Simulation summary

With DFT-PBEsol, we obtain for ordered AlP$_{0.5}$As$_{0.5}$ (P3m1) (+1.5% [0001] uniaxial strain) an atomic volume of 21.8 A^3/atom.

With SG4, we obtain for Na$_{2}$LiZr$_{3}$Rh$_{3}$Sn$_{3}$ (Imm2) (remark: doubtful) a reciprocal of the direction-averaged inverse hole effective mass of 0.699 m₀.

With optB88-vdW, we obtain for ScFeO3 (Amm2) (on the lattice of TiFeO3) a magnetic moment per atom of 0.78 μ_B/atom.

With DFT-r2SCAN, we obtain for CuInSO (C2/m) an atomic volume of 17.5 A^3/atom.

With optB88-vdW, we obtain for FrTlInCl$_{3}$ (Cmmm) (remark: doubtful: it includes the strain energy of another functional's geometry) an E$_{form}$ of -1.41 eV atom⁻¹.

Calculations on anatase (titanium dioxide) ((100) biaxial strain, ε = +2%) with r2SCAN0 yield a computed band gap E$_{g}$ of 4.75 eV. Measurements on unstrained TiO2 (anatase, I41/amd) find a band gap of 3.2 eV.

With GLLB-SC, we obtain for calcium triphosphide (C2/m) (in the BaP$_{3}$ lattice) a computed band gap E$_{g}$ of 1.88 eV.

With DFT-HSE06, we obtain for MgIn$_{2}$GeN$_{4}$ (I$\bar{4}$2m) (in the MgIn$_{2}$SnN$_{4}$ lattice) a computed band gap E$_{g}$ of 1.52 eV.

Calculations on Mo (Pm-3n) with PET-OMAD-S (machine-learned potential) yield an atomic volume of 15.5 A^3/atom. In experiments on Mo (Im-3m), the volume is 15.58 Å³/atom (diffraction).

Calculations on CaMnF6 (R-3m) (on the lattice of SrMnF6) with RS-DDH yield a magnetic moment per atom of 0.38 μ_B/atom.

Calculations on AuAg$_{2}$In (I$\bar{4}$m2) with DFT-PBEsol yield a lowest Γ-point phonon frequency excluding acoustic modes (imaginary reported as negative) of 81.48 cm-1, a phonon-limited in-plane resistivity ρ$_{ab}$ at 300 K of 6.087 μΩ·cm, a phonon contribution to the c-axis resistivity at 300 K of 5.753 μΩ·cm, an electron-phonon interaction constant lambda of 0.342 and a mean free path of electrons at 300 K of 15.58 nm.

Calculations on nickel oxide (R$\bar{3}$m) with HISS yield a magnetic moment per atom of 0.00 μ_B/atom.

With mBEEF, we obtain for Sc$_{2}$O$_{2}$ClI (P4mm) an E$_{form}$ of -2.93 eV atom⁻¹.

With GFN1-xTB (tight binding), we obtain for ordered Si$_{0.5}$Ge$_{0.5}$ (P$\bar{6}$m2) ((0001) biaxial strain, ε = +0.5%) an elastic strain energy of 0.585 meV/atom and a mean in-plane normal stress in the tension-positive convention of 0.791 GPa.

Calculations on Sr4As2BrI (R-3m) with PET-OMat-S (machine-learned potential) yield a stiffness matrix element C44 of 13.30 GPa, a Hill-averaged Poisson ratio of 0.247, a polycrystalline P-wave velocity of 3.327 km/s, a transverse wave speed c$_{T}$ in a polycrystalline solid of 1.929 km/s and a Debye temperature from elastic constants of 194.2 K.

With DD-RSH-CAM, we obtain for AgPF4 (P4/mmm) a computed minimum direct band gap of 4.853 eV.

Calculations on Ga2BiSbS8 (Cmmm) with TASK yield a computed band gap E$_{g}$ of 0.00 eV.

With PET-OMat-S (machine-learned potential), we obtain for CoCu2Sn2 (P-6m2) a Voigt–Reuss–Hill shear modulus of 51.54 GPa, a Hill-averaged Young's modulus of 133.8 GPa, a stiffness matrix element C11 of 180.4 GPa, a stiffness matrix element C12 of 92.65 GPa, a stiffness matrix element C13 of 54.31 GPa and a stiffness matrix element C33 of 232.0 GPa.

Calculations on TiPH (F$\bar{4}$3m) with BLYP yield a mean density of states in a window of roughly ±0.2 eV centred on E$_{F}$ of 0.712 states/eV per atom and an average electron speed at the Fermi level of 2.200 10⁵ m/s.

With mBEEF, we obtain for NaCaLaBr6 (P3) (-0.75% biaxial strain in the (11-20) plane) a computed band gap E$_{g}$ of 3.38 eV.

Calculations on Rh2Ni (Immm) with DFT-r2SCAN yield a transverse wave speed c$_{T}$ in a polycrystalline solid of 3.263 km/s and a Debye temperature from elastic constants of 464.4 K.

Calculations on RuRh$_{2}$Pt (I4/mmm) with DFT-PBEsol yield a Debye temperature from elastic constants of 478.8 K.

With PET-OMat-S+D3(BJ) (machine-learned potential), we obtain for CsCl-type potassium hydride ((001) biaxial strain, ε = +1.2%) a lowest Γ-point phonon frequency excluding acoustic modes (imaginary reported as negative) of 423.5 cm-1.

With BEEF-vdW, we obtain for RuAu3 (Cmmm) (on the lattice of RuRh3) a mean density of states in a window of roughly ±0.2 eV centred on E$_{F}$ of 0.819 states/eV per atom and an average electron speed at the Fermi level of 3.755 10⁵ m/s.

Calculations on calcium oxide ((111) biaxial strain, ε = -1.6%) with DFT-r2SCAN yield an atomic volume of 13.5 A^3/atom. As measured, unstrained CaO (Fm-3m) has a volume of 13.97 Å³/atom (293 K, diffraction).

With DFT-r2SCAN, we obtain for ordered Hg$_{0.2}$Zn$_{0.8}$S (I$\bar{4}$) ((001) biaxial strain, ε = -0.8%) a computed band gap E$_{g}$ of 1.90 eV.

With DFT-r2SCAN, we obtain for Al$_{3}$GaSb$_{2}$Bi$_{2}$ (Fmm2) (-1% [010] uniaxial strain) an atomic volume of 30.5 A^3/atom.

Calculations on AgPbSeI (R3m) with DFT-PBEsol yield a Voigt–Reuss–Hill shear modulus of 11.60 GPa, a Hill-averaged Young's modulus of 32.17 GPa, a stiffness matrix element C11 of 63.73 GPa, a stiffness matrix element C12 of 39.46 GPa and a stiffness matrix element C13 of 40.40 GPa.

Calculations on Nb$_{3}$Mo$_{4}$ (R$\bar{3}$m) with DFT-PBEsol yield a stiffness matrix element C33 of 312.6 GPa, a stiffness matrix element C44 of 117.9 GPa, a Hill-averaged Poisson ratio of 0.322, a polycrystalline P-wave velocity of 6.142 km/s, a transverse wave speed c$_{T}$ in a polycrystalline solid of 3.146 km/s and a Debye temperature from elastic constants of 414.8 K.

Calculations on SrN$_{3}$Cl (P2$_{1}$/m) with DFT-r2SCAN yield an atomic volume of 17.0 A^3/atom.

Calculations on CdSiF$_{6}$ (R$\bar{3}$) with DFT-r2SCAN (remark: doubtful) yield a reciprocal of the direction-averaged inverse hole effective mass of 2.674 m₀.

With PBEsol+DMFT, we obtain for Nb$_{3}$CoAl$_{3}$Ga$_{2}$ (P$\bar{6}$2m) (in the Nb$_{3}$CoAl$_{3}$Si$_{2}$ lattice) a highest long-lived on-site d-electron moment in the paramagnetic (PM) phase of 0.309 Bohr magnetons, a largest instantaneous d-electron local moment of 1.754 Bohr magnetons and a quasi-particle mass in units of the bare band mass of 1.245.